First-principles data

| compound | space group | case | theory | remark | result | measured |
|---|---|---|---|---|---|---|
| AlB2-type ZrB2 | - | -2.4% isotropic strain within the (0001) plane | PBE | - | lowest ω_opt(Γ) (< 0 if imaginary) 460.0 cm⁻¹ | - |
| Fe2Pt3Pd3 | P4mm, no. 99 | - | LAK | - | total magnetic moment per atom 1.18 μB/atom | - |
| 51R-SiC | - | - | GFN1-xTB (tight binding) | - | computed minimum direct energy gap 3.011 eV | SiC (3C, F-43m): smallest direct gap 6.0 eV (298 K) |
| InGa2P3 | C222, no. 21 | - | PBE+D3 | doubtful: it includes the strain energy of another functional's geometry | heat of formation -0.39 eV per atom | - |
| CaPd5 | P6/mmm, no. 191 | +1.6% (0001) biaxial strain, out-of-plane dimension fixed | PBEsol | without LO-TO splitting | maximum zone-center phonon frequency (no LO-TO splitting) 258 cm⁻¹ | - |
| Ge2Au2Te5 | P-3m1, no. 164 | P-3m1 configuration, 14% heteroatomic pairs | vdW-DF2 | doubtful: it includes the strain energy of another functional's geometry | heat of formation 0.04 eV per atom | - |
| MgSn5O6 | Pm, no. 6 | at a pressure of 5 GPa | r²SCAN+D3(BJ) | - | d_max from Mg to its first coordination shell 2.001 Å; relative change in volume ΔV/V_0 -11.20 % | - |
| CsO3Cl | Pmn2_1, no. 31 | +4.5% isotropic strain within the (100) plane | PBE | - | CBM effective mass 1.86 mₑ | - |
| MoSi2-type Hf2Cu | - | - | r2SCAN | - | average volume per atom 18.5 Å³ per atom | volume 18.64 Å³/atom (diffraction) |
| 2H-AgGaO2 | - | - | PET-OMAD-S (machine-learned potential) | - | average volume per atom 11.9 Å³ per atom | AgGaO2 (Pna21): volume 13.59 Å³/atom (293 K, diffraction) |
| YBaCuCrO5 | P4mm, no. 99 | - | MACE-MPA-0 (machine-learned potential) | - | average volume per atom 13.5 Å³ per atom | - |
| B20 CoSi | P2_13, no. 198 | - | PBE | - | average volume per atom 10.9 Å³ per atom | - |
| WSiC2 | R3m, no. 160 | - | r2SCAN | doubtful: it includes the strain energy of another functional's geometry | heat of formation 0.25 eV per atom | - |
| La3Sn | Pm-3m, no. 221 | - | r2SCAN | - | density ρ 6.930 g/cm^3; ⟨d_NN⟩ 3.566 Å; a-axis lattice constant 5.044 Å; average nearest-neighbor distance at the 12-coordinate Sn site 3.566 Å | a = 5.125 Å (diffraction) |
| Sc2ZnSi | P4/mmm, no. 123 | - | PW91+SOC | - | electronic density of states near the Fermi level (within about 0.2 eV) 0.693 states/eV per atom; average v_F 2.847 10⁵ m/s | - |
| SnSiGe2 | P-4m2, no. 115 | - | r²SCAN+rVV10 | - | average volume per atom 24.6 Å³ per atom | - |
| SnGeSi2O8 | C2, no. 5 | -2% isotropic strain within the (010) plane | PBE | - | computed electronic band gap 3.31 eV | - |
| InGaSbAs3 | P3m1 | on the lattice of InGaAlAs3 | HSE06 | - | computed electronic band gap 0.00 eV | - |
| Zr3CrN4 | Pm-3m, no. 221 | - | PBEsol | - | heat of formation -1.57 eV per atom | - |
| TaRhCo2 | P4/mmm, no. 123 | - | LDA | - | lowest ω_opt(Γ) (< 0 if imaginary) 137.7 cm⁻¹ | - |
| HfO2 | Pbca, no. 61 | - | r2SCAN | - | average volume per atom 11.5 Å³ per atom | volume 11.04 Å³/atom (diffraction) |
| hexagonal-diamond Ge | P63/mmc | -2.4% biaxial strain in the (10-10) plane, other dimensions held | optB86b-vdW | doubtful: the k-mesh, or the interpolation on it, may be too coarse; without LO-TO splitting | maximum zone-center phonon frequency (no LO-TO splitting) 293 cm⁻¹ | unstrained Ge (4-layer polytype, P63/mmc): highest zone-centre phonon 299 cm⁻¹ (powder, Raman) |
| OsRh3B8 | Amm2, no. 38 | -1.6% isotropic strain within the (001) plane | LDA | - | a-axis lattice constant 4.538 Å; lattice parameter b 5.701 Å; unit cell dimension c 8.040 Å; density ρ 9.348 g/cm^3; ⟨d_NN⟩ 1.879 Å; minimum first-shell coordination distance d_min of Os 2.133 Å | - |
| MoFe2Al | Fm-3m, no. 225 | - | PBE | not the ground state | density ρ 7.808 g/cm^3; ⟨d_NN⟩ 2.530 Å; a-axis lattice constant 5.844 Å; average nearest-neighbor distance at the 8-coordinate Mo site 2.530 Å | - |